Calculated properties

formula  space group  system  method  result  measured
SiO2  No. 5  -  r2SCAN+rVV10  calculated smallest direct gap 6.162 eV  SiO2 (P42/mnm): optical gap = 8.75 eV (single crystal, 290 K, optical absorption threshold)
YAg  Pm-3m  -  DFT (LDA)  density of states within about 0.4 eV of the Fermi level 0.802 states/eV per atom  -
Ni8Al3B  No. 89  -  BLYP  density of states within about 0.4 eV of the Fermi level 0.692 states/eV per atom  -
FePt2Ni  No. 123  -1.5% axial strain in the [001] direction  DFT-HSE06  lowest optical phonon at the zone centre (negative if imaginary) 107.5 cm⁻¹  -